DFT results

InScYN$_{3}$ [P3m1] by DFT-LDA => conduction-band effective mass 0.47 m0
SnZnO$_{3}$ [R32] by DFT (PBEsol) => cell volume per atom 11.4 Å³ per atom
PbGeSiN4 [Pm], on the lattice of SnGeSiN4 by HSE06@PBE => calculated energy gap 1.74 eV
AuP$_{2}$SbSe$_{6}$ [C2] by DFT-LDA (remark: doubtful) => hole effective mass (harmonic mean over directions) 0.537 m0
Sc3SbTe6, sheet by DFT (PBEsol) => formation energy per atom -0.90 eV per atom
AgHg2InSe4 [Cm] by MACE-MPA-0 (machine-learned potential) => formation energy per atom -0.31 eV per atom
SnSiO$_{4}$ [F222], biaxial ε$_{∥}$ = -1%, (001) plane by DFT (PBE) => cell volume per atom 17.7 Å³ per atom
RbTlF4 [P4/mbm] by PBE0 => calculated energy gap 4.56 eV
HgInNaSr [P4/nmm] by PET-OMat-S (machine-learned potential) => formation energy per atom -0.31 eV per atom
CaFeO2 [Cmmm] by DFT (PBE) (remark: not the ground state) => cell volume per atom 12.0 Å³ per atom [lab value: CaFeO2 (P4/mmm): volume 12.69 Å³/atom (diffraction)]
Ti$_{2}$LaNaSe$_{6}$ [Amm2] by DFT (PBEsol) (remark: doubtful) => average DOS within approximately ±0.2 eV of the Fermi level 0.208 states/eV per atom
AlIn$_{2}$ScO$_{6}$ [Cm] by MACE-MPA-0 (machine-learned potential) (remark: doubtful: it relaxed to a cell whose proportions differ from the given one's by over 8%; without LO-TO splitting) => highest-frequency Γ mode without LO–TO splitting 743 cm-1